Calculated properties

ScAuIn$_5$ in P4/mmm, no. 123
functional: DFT-LDA
remark: doubtful: it includes the strain energy of another functional's geometry
E$_f$: -0.25 eV per atom

Mg$_2$Pb$_3$S$_4$Se in Imm2, no. 44
functional: DFT (PBEsol)
hole effective mass (harmonic mean over directions): 1.522 m₀

La4PdPt3Si4 in P1, C2 order
functional: r2SCAN meta-GGA
DOS within ~0.4 eV of E$_F$: 0.600 states/eV per atom

C$_4$F$_{12}$O$_5$Sb$_2$ in C2/c, no. 15, at 4 GPa
functional: HSE06+D3(BJ)
calculated E$_g$: 6.17 eV

CaIn2GeO6 in R-3, R-3 order with 20% unlike pairs
functional: HSE06 hybrid DFT
remark: doubtful: it includes the strain energy of another functional's geometry
energy measured from that of the R$\bar{3}$ ordering with an unlike-pair fraction of 40%: 6.146 meV per atom

NiCu$_6$Al$_7$ in P2/m, no. 10
functional: r2SCAN+rVV10
E$_f$: -0.26 eV per atom

Sr$_2$CdZnO$_2$S$_2$ in P3m1, no. 156, lattice fixed to that of Ba$_2$CdZnO$_2$S$_2$
functional: HSE06 hybrid DFT
calculated E$_g$: 2.90 eV

Cu5Co3Ni6 in Cm
functional: DFT (PBEsol)
DOS within ~0.4 eV of E$_F$: 1.112 states/eV per atom
DOS spin polarization near E$_F$: -53.70 %
maximum local spin moment: 1.654 Bohr magnetons

TaMn$_2$AlB$_4$ in Pmmm, no. 47
functional: r2SCAN meta-GGA
bulk modulus B$_0$: 207 GPa

C$_{16}$H$_8$N$_2$ in P$\bar{1}$, no. 2, at 3 GPa
functional: r2SCAN+D3(BJ)
calculated E$_g$: 1.25 eV

Ga$_2$Al$_4$P$_3$As$_3$ in P3m1, no. 156
functional: r2SCAN meta-GGA
hole effective mass (harmonic mean over directions): 0.342 m₀
polycrystalline shear modulus in the Voigt-Reuss-Hill approximation: 48.48 GPa
E$_{Hill}$: 121.4 GPa
C11: 152.7 GPa
C12: 53.44 GPa

cubic Ag$_3$PO$_4$
functional: HSE06 hybrid DFT
strong-absorption edge at α = 10 × 10⁴ cm⁻¹: 5.195 eV
reflectivity at 589 nm: 8.690 %
n at 589 nm: 1.836
imaginary part of the refractive index at 589 nm: 0.008
n at 193 nm: 2.168
imaginary part of the refractive index at 193 nm: 0.452
measured: refractive index 1.975 (powder, at 589 nm, grain immersion in index oils)

Mg$_2$AgF$_5$ in Cmcm, no. 63, (001) in-plane biaxial strain of -2%
functional: HSE06 hybrid DFT
maximum first-shell Ag–neighbour separation r$_{max}$: 2.431 Å
out-of-plane strain normal to (001): 1.802 %

YInCl$_6$ in C2/c, no. 15
functional: v2-sregTM
hole effective mass (harmonic mean over directions): 1.585 m₀

OsMn$_2$Al$_3$ in P4/mmm, no. 123
functional: SevenNet-0 (machine-learned potential)
bulk modulus B$_0$: 96 GPa

Zr2Pd2InBi in I-42d
functional: DFT-LDA
E$_f$: -0.64 eV per atom